Simulation summary

Task: estimate the PBEsol+D3(BJ) result for Li2ClBr (R-3m).
Answer: volume 17 Å³/atom

Q: What does DFT (PBEsol) give for MoV3S5Se3 (P3m1)?
A: The density of states within about 0.4 eV of the Fermi level is 0.372 states/eV per atom, the spin polarisation near the Fermi level is -18.57 % and the largest spin moment on one atom is 0.985 μB.

Task: estimate the rev-vdW-DF2 result for InBr2I (C2/m).
Answer: formation energy -0.6 eV/atom

Task: estimate the r2SCANh result for BiNa2CsBr6 (R3) (+2.4% biaxial strain in the (0001) plane, other dimensions held).
Answer: calculated smallest direct gap 4.595 eV

Experimentally, InNbO4 (P2/c) has a volume of 11.96 Å³/atom (diffraction).
Task: estimate the PET-MAD-S 1.6 (machine-learned potential) result for InNbO4 (indium niobate) (P2/c).
Answer: volume 12 Å³/atom

Task: estimate the SCAN result for PtRhMo4Nb2 (Pmmm).
Answer: density of states within about 0.2 eV of the Fermi level 1.208 states/eV per atom

Task: estimate the DFT (PBEsol) result for AlCuPt2 (P4/mmm).
Answer: resistivity times mean free path, ρλ (in the basal plane) 24.50 10⁻¹⁶ Ω m² and resistivity times mean free path, ρλ (along c) 16.51 10⁻¹⁶ Ω m²

When MgBa2N6C6O6 (R-3) is measured, the volume is 11.37 Å³/atom (153 K, diffraction).
Q: What does MACE-MPA-0 (machine-learned potential) give for MgBa2N6C6O6 (R-3)?
A: The volume is 12 Å³/atom.

Q: What does DFT (PBEsol) give for CaMgO2 (R-3m) (-0.8% biaxial strain in the (0001) plane)?
A: The static dielectric constant is 13.

Q: What does hybrid DFT (HSE06) give for Al3GaBAs5 (R3m) (-1.5% biaxial strain in the (0001) plane)?
A: The volume is 21 Å³/atom.

Task: estimate the PBEsol+DMFT result for CsCl-type RuTi.
Answer: largest lasting moment of a d shell in the paramagnet 0.024 μB, largest instantaneous moment of a d shell 1.555 μB and mass enhancement of the quasiparticles 1.116

Task: estimate the DFT (r2SCAN) result for Cu2GeSeTe2 (Cmc2_1).
Answer: density 5.902 g/cm³, mean distance to the nearest neighbour 2.467 Å, lattice constant a 12.44 Å, lattice constant b 7.091 Å, lattice constant c 6.809 Å and mean distance from Cu to its 4 nearest neighbours 2.525 Å

Task: estimate the optB88-vdW result for IrKTe2 (P-3m1).
Answer: volume 29 Å³/atom

Q: What does DFT (r2SCAN) give for Cu5Ge (Cmmm)?
A: The density is 8.977 g/cm³, the mean distance to the nearest neighbour is 2.538 Å, the lattice constant a is 3.671 Å, the lattice constant b is 10.72 Å, the lattice constant c is 3.669 Å and the mean distance from the Ge site to its 12 nearest neighbours is 2.580 Å.

Q: What does hybrid DFT (HSE06) give for Mg3Zn (P-6m2) (remark: without LO-TO splitting)?
A: The highest zone-center phonon is 245 cm-1.

Q: What does DFT (PBEsol) give for Cr3Ge (Pm-3m) (remark: without LO-TO splitting)?
A: The highest zone-center phonon is 297 cm-1.